Computed values

## Hg1 Mg38 S39 (P4)
hybrid DFT (HSE06) results
calculated E_gap: 2.84 eV

## ordered Hg0.5Cd0.5BeTe2 (I-4)
hybrid DFT (HSE06) results
calculated E_gap: 1.99 eV

## Hf4 N8 Nb1 Sc3 (P4/mmm)
DFT (LDA) results
modulus of rigidity: 186 GPa
elastic modulus (E): 458 GPa

## Ge1 Nb3 S6 (P63/mcm)
DFT (r2SCAN) results
modulus of rigidity: 50 GPa
elastic modulus (E): 121 GPa

## Al7 Cr1 O48 Ta16 (Cmmm)
DFT (r2SCAN) results
volume per atom: 10.8 Å³ per atom

## PbO2 (Pnma)
DFT (r2SCAN) results
modulus of rigidity: 41 GPa
elastic modulus (E): 110 GPa

## Mn5Si3-type Zr5Si3 (P63/mcm), (11-22) surface
DFT (r2SCAN) results
specific surface energy: 1.91 J m-2

## O8 Pb2 Ti3 (R-3m)
DFT (r2SCAN) results
incompressibility: 52 GPa

## IrSiSe (P21/c)
DFT (r2SCAN) results
net magnetization: 0.00 μ_B/atom

## Hf1 N6 Re2 (I41/amd)
r²SCAN+rVV10 results
formation enthalpy: -0.21 eV per atom

## ordered GaSe0.5S0.5 (P63mc)
hybrid DFT (HSE06) results
calculated minimum vertical gap between the valence and conduction bands: 2.35 eV
calculated electronic band gap Eg with SOC included: 2.32 eV

## B3 S6 Sb1 (R3)
r²SCAN+rVV10 results
net magnetization: 0.00 μ_B/atom

## strontium lutetium oxide (SrLu2O4) (Cmcm)
DFT (r2SCAN) results
net magnetization: 0.00 μ_B/atom

## As3 Bi3 Mo4 Te8 (P3)
r²SCAN+rVV10 results
formation enthalpy: -0.15 eV per atom

## magnesium hafnate (MgHfO3) (P63/mmc)
DFT (r2SCAN) results
crystal density: 7.36 g/cc
cohesive energy per atom: 6.61 eV per atom

## Ni24 O30 V1 Zn5 (C2/m)
r²SCAN+U results
net magnetization: 0.05 μ_B/atom

## Sr3C14O3 (P21)
r²SCAN+rVV10 results
crystal density: 3.47 g/cc
signed distance to the hull of all other phases (positive above): 87 meV per atom
cohesive energy per atom: 6.94 eV per atom
density of states at the Fermi energy: 0.14 per eV per atom

## LiCuAl2Se4 (P2221)
r²SCAN+rVV10 results
net magnetization: 0.00 μ_B/atom

## ditantalum pentoxide (Ta2O5) (Pnma)
DFT (r2SCAN) results
volume per atom: 12.1 Å³ per atom
measured: Ta2O5 (Pmmm): volume 12.73 Å³/atom (diffraction)

## Na2MnTeO6 (P-31c)
r²SCAN+rVV10 results
formation enthalpy: -1.81 eV per atom

## Ca3 Cd7 Cl10 H10 O10 (P2/m)
HSE06+D3 results
formation enthalpy: -1.51 eV per atom

## Bi2(SO3)(SO4)2 (Cc)
DFT (r2SCAN) results
self-trapped hole (STH) binding energy: 1.49 eV
energy of the self-trapped hole level above the valence band maximum: 3.17 eV

## Ag1 Ba7 Cu8 O48 Si16 (P1)
hybrid DFT (HSE06) results
remark: the magnetic order is undecided
net magnetization: 0.01 μ_B/atom

## Nd4TeSe5 (P21/m)
r²SCAN+rVV10 results
remark: 4f moments left out
net magnetization: 0.00 μ_B/atom

## trithorium tetraphosphide (Th3P4) (I-43d), (321) surface
DFT (r2SCAN) results
specific surface energy: 1.27 J m-2

## Bi8 F1 In3 O27 Ru1 Ta4 (P1)
hybrid DFT (HSE06) results
volume per atom: 14.3 Å³ per atom

## Ba2PbCeO6 (P21/c)
DFT (r2SCAN) results
volume per atom: 16.4 Å³ per atom

## Nd2Be2O5 (C2/c)
hybrid DFT (HSE06) results
remark: 4f levels left out
calculated E_gap: 5.66 eV

## Be1 Cd2 Te4 Zn1 (I-4)
DFT (PBEsol) results
formation enthalpy: -0.37 eV per atom

## La2 Ni2 Se1 (P63/mmc), (10-12) surface
DFT (r2SCAN) results
specific surface energy: 0.97 J m-2

## Ga4Sb3As (I-42m), (110) surface
r²SCAN+rVV10 results
specific surface energy: 0.71 J m-2

## Al1 B6 Gd1 Na1 O18 Sr4 Y1 (P1)
DFT (r2SCAN) results
incompressibility: 84 GPa